## ordered Ga₀.₂₅Al₀.₇₅N (P4̄3m, #215)
LDA results
theoretical band gap: 3.41 eV
lab value: Ga0.25Al0.75N (alloy, P63mc): band gap = 5.2 eV (film, doped, 295 K, photoluminescence)

## PbNi₂O₃ (Cmmm, #65), 4 GPa
r2SCAN results
density of states within about 0.2 eV of the Fermi level: 0.396 states/eV per atom
spin polarisation near the Fermi level: -34.92 %
largest spin moment on one atom: 0.566 μB

## ordered In₀.₅Ga₀.₅P (Pmn2₁, #31), uniaxial [100] strain of +2%
GFN1-xTB (tight binding) results
energy relative to the unstrained cell: 2.596 meV/atom
uniaxial stress, positive in tension: 1.715 GPa

## Li₃ScF₂Cl₄ (I4/mmm, #139)
PBE results
remark: doubtful
mean electron mass: 2.72 electron masses

## CoZrO₃ (R3c, #161)
SevenNet-0 (machine-learned potential) results
volume: 12.0 Å³ per atom

## Ga₈Te₂Se₃S₃ (P3m1, #156)
revPBE+D3(BJ) results
energy of formation: -0.57 eV per atom

## ZnFe₂HfO₆ (R3, #146)
PET-OMat-S (machine-learned potential) results
shear modulus (Hill average): 66.96 GPa
Young's modulus (Hill average): 177.5 GPa
elastic constant C11: 296.1 GPa
elastic constant C12: 146.6 GPa
elastic constant C13: 105.5 GPa
elastic constant C33: 238.2 GPa

## RuPtGeSi (Pmn2₁, #31)
SevenNet-0 (machine-learned potential) results
volume: 15.2 Å³ per atom

## Ru₇Si₄ (P6̄m2, #187)
WC results
energy of formation: -0.20 eV per atom

## Li₆CoMnN₄ (I222, #23)
AM05 results
remark: doubtful: it includes the strain energy of another functional's geometry
energy of formation: -0.45 eV per atom

## HfTa₃O₈ (Cmmm, #65)
SevenNet-l3i5 (machine-learned potential) results
lowest optical phonon at the zone centre (negative if imaginary): -196.2 cm⁻¹

## ZrTe₂ (P3̄m1, #164)
PBE+D3(BJ) results
volume: 28.4 Å³ per atom

## ordered In₁.₅Al₀.₅O₃ (R32, #155), R3 ordering, 38% unlike pairs
MACE-MPA-0 (machine-learned potential) results
volume: 12.0 Å³ per atom

## GaAlAsSb (R3m, #160)
PBE+D4 results
energy of formation: -0.19 eV per atom

## fcc Ir
r2SCAN results
bulk modulus: 379 GPa
lab value: bulk modulus = 355 GPa (fcc)

## ScN (P-6m2)
PBEsol results
energy of formation: -1.57 eV per atom
lab value: ScN (Fm-3m): formation enthalpy = -284.5 kJ/mol (single crystal, 298 K)

## LuAgSe2 (P212121), +2.4% uniaxial strain along [100], other dimensions held
PBEsol results
energy relative to the unstrained cell: 2.942 meV/atom
uniaxial stress, positive in tension: 1.796 GPa

## Rb2Au2Ti2PN3 (Fmm2)
HSE06 results
theoretical band gap: 1.28 eV

## ThIrCd (P6̄2m, #189)
MACE-MPA-0 (machine-learned potential) results
lowest optical phonon at the zone centre (negative if imaginary): 40.53 cm⁻¹

## Zn2HfGeO6 (R3)
HSE06@PBE results
theoretical smallest direct gap: 4.988 eV

## Zr₅Al₂C₃ (R3̄m, #166)
PBEsol results
bulk modulus: 143 GPa

## AuCd (Pm-3m), on the lattice of AuZn
r2SCAN results
density of states within about 0.2 eV of the Fermi level: 0.208 states/eV per atom
mean Fermi velocity: 16.40 10⁵ m/s
shear modulus (Hill average): 35.29 GPa
Young's modulus (Hill average): 101.5 GPa
elastic constant C11: 274.5 GPa
elastic constant C12: 274.1 GPa
lab value: unstrained AuCd (bcc, Pm-3m): C11 = 90.3 GPa (single crystal, ordered); unstrained AuCd (bcc, ordered, Pm-3m): C12 = 82.9 GPa (single crystal)

## GaScAlInN4 (Cm)
PBE results
theoretical band gap: 1.84 eV

## TaAs (I41md)
SevenNet-0 (machine-learned potential) results
volume: 17.7 Å³ per atom

## FeSe (Fm3̄m, #225)
HSE06 results
remark: not the ground state
net moment: 2.00 μB per atom

## Y2BiSbO7 (Imma)
PBE results
longest distance from Sb to its first shell of neighbours: 2.001 Å

## Ni₂Cu₃Al₃ (C2/m, #12)
r2SCAN results
volume: 12.2 Å³ per atom

## HfGeO4 (P-4m2)
LDA results
mean electron mass: 0.26 electron masses

## Sr2BiNbO6 (Pmm2), at 12 GPa
SevenNet-0 (machine-learned potential) results
volume: 14.7 Å³ per atom

## PbC₃ (P4̄m2, #115)
SCAN results
energy of formation: 1.63 eV per atom

## Ge₃Br₂I₄ (P3̄m1, #164), -2% isotropic strain within the (0001) plane
rev-vdW-DF2 results
theoretical smallest direct gap: 1.262 eV

## CsHClF (Ima2, #46), (010) in-plane biaxial strain of -1.5%, no out-of-plane cell relaxation
HSE06@PBE results
theoretical smallest direct gap: 6.721 eV